Computed values

We ran PET-OMAD-S (machine-learned potential) on cubic VRuAs [F4̄3m] and found that its average volume per atom is 15.6 A^3/atom.

When tetragonal Sc₂RuIn [P4/mmm] is calculated with r²SCAN, the average volume per atom is 19.3 A^3/atom. Experimentally, it has a volume of 19.23 Å³/atom (293 K, diffraction).